DFT results

DFT (r2SCAN) run on Na2CrO4 (sodium chromate) (#63) finished: atomic volume = 13.4 Å³/atom; vs experiment: volume 13.84 Å³/atom (diffraction)